Calculated properties

We ran r2SCAN on a 2D sheet of MnPS3 (+1.5% biaxial strain in its plane) and found that its magnetization M is 1.00 Bohr magnetons per atom. When HgBi3 (#139) is calculated with r2SCAN, the average electron speed at the Fermi level is 10.78 10⁵ m/s. When Rb4MgCo3F12 (#229) is calculated with r2SCAN, the computed E_CBM − E_VBM over the mesh k-points only (may exceed the true Eg, taken as 0 if below 0.1 eV) is 0.00 eV. When In2AlGaO6 (#8) is calculated with PBE, the ΔEf is -1.88 eV per atom. When BaCaMg4P4 (#10) (+3% biaxial strain in the (100) plane) is calculated with PBEsol, the reciprocal of the direction-averaged inverse hole effective mass is 0.320 m_0, the elastic strain energy is 15.05 meV per atom and the average in-plane stress (tensile positive) is 3.369 GPa. We ran rigid-ion Morse (force field) on MgZn2O3 (#156) (-1.5% biaxial strain in the (0001) plane) and found that its elastic strain energy is 2.981 meV per atom and its average in-plane stress (tensile positive) is -2.775 GPa. When La2NiLiSb4 (P-4m2) (+2% biaxial strain in the (100) plane) is calculated with PBE, the atomic volume is 25.8 Å³ per atom. We ran PBEsol on KCdSb (#129) (+1% biaxial strain in the (001) plane) and found that its (001) out-of-plane strain is -0.781 %. We ran PBEsol on a 2D sheet of MoSeTe (remark: doubtful) and found that its ionisation energy is 4.85 eV. When Li2TaNbO6 (#148) (+0.5% uniaxial strain along [11-20]) is calculated with PBEsol, the unit cell dimension a is 5.171 Å, the cell parameter along the c axis is 13.70 Å, the theoretical density is 6.008 g/cc, the ⟨dNN⟩ is 1.983 Å, the smallest first-neighbour distance of oxygen is 1.978 Å and the distance from O to its farthest first-shell neighbor is 2.001 Å. When Ta2O5 (Pmmn) (-1.5% biaxial strain in the (100) plane, other dimensions held) is calculated with PBE, the reciprocal of the direction-averaged inverse hole effective mass is 2.133 m_0, the elastic strain energy is 9.379 meV per atom and the average in-plane stress (tensile positive) is -7.290 GPa. We ran RPBE on BaSrNb2O6 (#123) and found that its D(E) averaged from about 0.2 eV below to about 0.2 eV above EF is 0.246 states/eV per atom. We ran PW91 on Ge2Sb2S5 (P-3m1) (on the lattice of Ge2Ga2S5) (remark: doubtful) and found that its D(E) averaged from about 0.2 eV below to about 0.2 eV above EF is 0.046 states/eV per atom. Experimentally, SiO2 (P42/mnm) has an optical gap of 8.75 eV (single crystal, 290 K, optical absorption threshold). When stishovite (SiO2) (P42/mnm) is calculated with PBE, the computed band gap Eg is 5.14 eV. We ran PBEsol on CdZn3Se4 (#6) and found that its mean Se-site bond distance (CN = 4) is 2.494 Å. When MgF2 (P42/mnm) is measured, the volume is 10.88 Å³/atom (diffraction). When rutile MgF2 (#136) is calculated with PBE, the atomic volume is 11.3 Å³ per atom.